PET-OMat-S (machine-learned potential) run on hexagonal FeSe (P63/mmc) finished: atomic volume = 16.8 Å³/atom; vs lab value: volume = 17.02 Å³/atom (diffraction)
PBE run on HgSnGeO (R3m) finished: average DOS within approximately ±0.2 eV of the Fermi level = 0.167 states/eV per atom, average Fermi velocity = 4.025 10⁵ m/s
r2SCAN run on CaZrSi2 (Amm2) finished: density of states at the Fermi energy = 0.424 states/eV per atom, average Fermi velocity = 4.514 10⁵ m/s
LDA run on ScPO4 (I-4) finished: E_f = -3.09 eV/atom